Simulation summary

C5H9NO6S in P-1 (+3% [001] uniaxial strain, lateral dimensions fixed) was studied in HSE06+D3 (remark: doubtful), where its electron effective mass equals 4.23 electron masses.
SnSiTe3 in P-31m (-0.75% biaxial strain in the (0001) plane) was studied in r²SCAN+rVV10, where its lattice constant a equals 7.061 Å, its lattice constant c equals 7.261 Å, its density equals 5.610 g/cm³, its mean distance to the nearest neighbour equals 2.587 Å, its shortest distance from Si to its first shell of neighbours equals 2.328 Å and its longest distance from Si to its first shell of neighbours equals 2.512 Å.
Sc3In5 in Cmmm was studied in HSE, where its formation energy equals -0.4 eV per atom.
Within PET-MAD-S 1.6 (machine-learned potential), NbP2 in C2/m (biaxially strained by -2% in the (010) plane) is found to have a volume of 16 Å³ per atom.
Within HSE, TaNbVN3 in P3m1 (biaxially strained by +1% in the (0001) plane) is found to have a volume of 10 Å³ per atom.
In2BiP in P-4m2 was studied in RPA@r²SCAN, where its formation energy equals -0.1 eV per atom.
AgZnSbO4 in I-4 was studied in r²SCAN, where its calculated band gap equals 0.6 eV.
Ta2W2Co in I4/mmm (on the lattice of Ta2W2Ru) was studied in PET-OMat-S (machine-learned potential), where its elastic constant C44 equals 71.37 GPa, its Poisson's ratio (Hill average) equals 0.343, its longitudinal speed of sound in a polycrystal equals 4.280 km/s, its transverse speed of sound in a polycrystal equals 2.094 km/s and its elastic Debye temperature equals 275.1 K.
Ca2MgHg4Ga3 in P-4m2 was studied in rMS-RPBEl (remark: doubtful: it includes the strain energy of another functional's geometry), where its formation energy equals -0.4 eV per atom.
Within PET-MAD-S 1.6+D3(BJ) (machine-learned potential), octahydridosilsesquioxane (Si2O3H2) is found to have a volume of 12 Å³ per atom. Experiment gives it a volume of 13.20 Å³/atom (diffraction).
Within HSE, Mg4PdPt2 in R-3m is found to have a density of states within about 0.2 eV of the Fermi level of 0.271 states/eV per atom, a shear modulus (Hill average) of 36.66 GPa, a Young's modulus (Hill average) of 97.05 GPa, an elastic constant C11 of 147.9 GPa, an elastic constant C12 of 75.45 GPa and an elastic constant C13 of 60.49 GPa.
BaLa4Y4 in I4/mmm (at the lattice parameters of BaSr4Y4) was studied in GGA-PBEsol, where its mean distance to the nearest neighbour equals 3.682 Å and its mean distance from the La site to its 12 nearest neighbours equals 3.795 Å.